Computed values

We ran DFT (r2SCAN) on Fe₃GaGe₂ [P6/mmm] and found that its maximum local moment m_max is 2.25 Bohr magnetons, its net magnetization is 0.00 T, its modulus of the electron spin polarization P(EF) is 0.0 % and its E(lowest non-FM order) − E(FM) is -39 meV per magnetic atom.

When Na2WReO6 [P21/c] is calculated with r2SCAN+rVV10, the maximum local moment m_max is 0.89 Bohr magnetons, the net magnetization is 0.00 T, the modulus of the electron spin polarization P(EF) is 0.0 % and the E(lowest non-FM order) − E(FM) is -168 meV per magnetic atom.

We ran r2SCAN+U on Li₂MnSiO₄ [P1] and found that its maximum local moment m_max is 4.04 Bohr magnetons and its E(lowest non-FM order) − E(FM) is -51 meV per magnetic atom.

When ZrAl [P6mm] is calculated with DFT (r2SCAN) (remark: the magnetic order is undecided), the maximum local moment m_max is 0.10 Bohr magnetons, the net magnetization is 0.00 T, the modulus of the electron spin polarization P(EF) is 2 % and the E(lowest non-FM order) − E(FM) is 1 meV per magnetic atom.

We ran r2SCAN+U on Y2Cr2O7 [I41/a] and found that its maximum local moment m_max is 1.76 Bohr magnetons and its net magnetization is 0.38 T.

We ran r2SCAN+U+rVV10 on MgMnF₄ [I4₁md] and found that its maximum local moment m_max is 4.20 Bohr magnetons, its net magnetization is 0.00 T and its E(lowest non-FM order) − E(FM) is -10 meV per magnetic atom.

When MnNi₃CuGa [C2] is calculated with DFT (r2SCAN), the maximum local moment m_max is 3.56 Bohr magnetons, the net magnetization is 0.86 T, the modulus of the electron spin polarization P(EF) is 46 % and the E(lowest non-FM order) − E(FM) is 23 meV per magnetic atom.

Measurements on MnO2 (rutile, P42/mnm) find an ordered moment of 2.34 μB (for Mn, neutron scattering). When MnO2 [Pa-3] is calculated with r2SCAN+U, the maximum local moment m_max is 2.63 Bohr magnetons, the net magnetization is 0.00 T and the E(lowest non-FM order) − E(FM) is -26 meV per magnetic atom.

When NiPd₃Cu₄ [Im3̄m] is calculated with DFT (r2SCAN), the maximum local moment m_max is 0.80 Bohr magnetons and the modulus of the electron spin polarization P(EF) is 0.0 %.

When Rb2CuTi2F12 [P21] is calculated with r2SCAN+U, the maximum local moment m_max is 0.72 Bohr magnetons, the net magnetization is 0.00 T and the E(lowest non-FM order) − E(FM) is -107 meV per magnetic atom.

We ran DFT (r2SCAN) on Mg₂Mn₃Ge₃ [P6₃/mcm] (remark: the magnetic order is undecided) and found that its maximum local moment m_max is 3.87 Bohr magnetons, its net magnetization is 0.33 T, its modulus of the electron spin polarization P(EF) is 23 % and its E(lowest non-FM order) − E(FM) is -75 meV per magnetic atom.

When Na₄Mn₃Si₂O₉ [Cm] is calculated with r2SCAN+U, the maximum local moment m_max is 4.04 Bohr magnetons, the net magnetization is 0.00 T and the E(lowest non-FM order) − E(FM) is -74 meV per magnetic atom.

We ran DFT (PBE) on YFe₆Co₆ [Immm] and found that its maximum local moment m_max is 2.58 Bohr magnetons, its net magnetization is 1.71 T, its modulus of the electron spin polarization P(EF) is 65 % and its E(lowest non-FM order) − E(FM) is 122 meV per magnetic atom.

We ran r2SCAN+U on Na₂UF₆ [P3̄] (remark: the magnetic order is undecided) and found that its maximum local moment m_max is 1.68 Bohr magnetons, its net magnetization is 0.00 T and its E(lowest non-FM order) − E(FM) is 0.0 meV per magnetic atom.

We ran r2SCAN+U on LiMn₂HF₄ [I4₁/amd] and found that its maximum local moment m_max is 4.18 Bohr magnetons, its net magnetization is 0.00 T and its E(lowest non-FM order) − E(FM) is -32.9 meV per magnetic atom.

When GdRhBiH₂ [P6₃/mmc] is calculated with DFT (r2SCAN), the maximum local moment m_max is 6.99 Bohr magnetons, the net magnetization is 0.00 T, the modulus of the electron spin polarization P(EF) is 0.0 % and the E(lowest non-FM order) − E(FM) is -6 meV per magnetic atom.

When FeRuO₄ [Cmmm] is calculated with DFT (r2SCAN), the maximum local moment m_max is 3.63 Bohr magnetons, the net magnetization is 0.40 T, the modulus of the electron spin polarization P(EF) is 5 % and the E(lowest non-FM order) − E(FM) is 101 meV per magnetic atom.

In the lab, GdN (Fm-3m) shows a saturation moment per atom of 3.3 μB (0 K). In the lab, GdN (Fm-3m) shows an ordered moment of 7 μB (film, 79.4 nm, for Gd, SQUID saturation magnetisation). We ran DFT (PBE) on B1 GdN and found that its maximum local moment m_max is 6.86 Bohr magnetons, its net magnetization is 2.64 T, its modulus of the electron spin polarization P(EF) is 100 % and its E(lowest non-FM order) − E(FM) is 4 meV per magnetic atom.

When AgVOF₅ [P4] is calculated with r2SCAN+U+rVV10, the maximum local moment m_max is 0.38 Bohr magnetons, the net magnetization is 0.00 T and the E(lowest non-FM order) − E(FM) is -40 meV per magnetic atom.

When NiF3 [P312] is calculated with DFT (r2SCAN), the maximum local moment m_max is 1.61 Bohr magnetons, the net magnetization is 0.00 T and the E(lowest non-FM order) − E(FM) is -28 meV per magnetic atom.

We ran r2SCAN+U on MgCoMnF₆ [C2/m] and found that its maximum local moment m_max is 4.25 Bohr magnetons, its net magnetization is 0.54 T and its E(lowest non-FM order) − E(FM) is -11 meV per magnetic atom.

When Ac₄Cu₃TeO₁₂ [P1̄] is calculated with DFT (r2SCAN), the maximum local moment m_max is 0.60 Bohr magnetons and the net magnetization is 0.04 T.

When Cs₅Ag₂F₈ [Immm] is calculated with DFT (PBE), the maximum local moment m_max is 0.49 Bohr magnetons, the net magnetization is 0.03 T and the E(lowest non-FM order) − E(FM) is 0.0 meV per magnetic atom.

Experimentally, CeAuAl3 (I4mm) has an ordered moment of 1.05 μB (tetragonal BaNiSn3-type, for Ce, 0.3 K, neutron powder diffraction). We ran DFT (r2SCAN) on CeAuAl₃ [I4mm] (remark: the magnetic order is undecided) and found that its maximum local moment m_max is 0.95 Bohr magnetons, its net magnetization is 0.00 T, its modulus of the electron spin polarization P(EF) is 0.0 % and its E(lowest non-FM order) − E(FM) is -2 meV per magnetic atom.

We ran DFT (r2SCAN) on LaO(O₂) [Cmcm] and found that its maximum local moment m_max is 0.34 Bohr magnetons, its net magnetization is 0.22 T and its E(lowest non-FM order) − E(FM) is 0.0 meV per magnetic atom.

When LuFe₂Ge₂ [P4/nmm] is calculated with DFT (r2SCAN), the maximum local moment m_max is 2.69 Bohr magnetons, the net magnetization is 0.00 T, the modulus of the electron spin polarization P(EF) is 0.0 % and the E(lowest non-FM order) − E(FM) is -41 meV per magnetic atom.

When W₂NCl₈ [P1̄] is calculated with r2SCAN+rVV10 (remark: the magnetic order is undecided), the maximum local moment m_max is 0.20 Bohr magnetons, the net magnetization is 0.04 T and the E(lowest non-FM order) − E(FM) is 1 meV per magnetic atom.

We ran r2SCAN+U on Al₃V₅O₁₂ [P1] and found that its maximum local moment m_max is 1.54 Bohr magnetons, its net magnetization is 0.00 T and its E(lowest non-FM order) − E(FM) is -2 meV per magnetic atom.

When Li₂MnCl₄ [R3m] is calculated with r2SCAN+U+rVV10, the maximum local moment m_max is 4.46 Bohr magnetons, the net magnetization is 0.00 T and the E(lowest non-FM order) − E(FM) is -14 meV per magnetic atom.

When FeCrF6 [R-3] is calculated with DFT (PBE), the maximum local moment m_max is 3.83 Bohr magnetons, the net magnetization is 0.22 T and the E(lowest non-FM order) − E(FM) is -128.3 meV per magnetic atom.

We ran DFT (r2SCAN) on FeNiGe [Cmcm] and found that its maximum local moment m_max is 2.58 Bohr magnetons, its net magnetization is 0.83 T and its modulus of the electron spin polarization P(EF) is 34 %.

When FeIBr2 [C2/c] is calculated with DFT (r2SCAN), the maximum local moment m_max is 3.75 Bohr magnetons, the net magnetization is 0.00 T and the E(lowest non-FM order) − E(FM) is -157 meV per magnetic atom.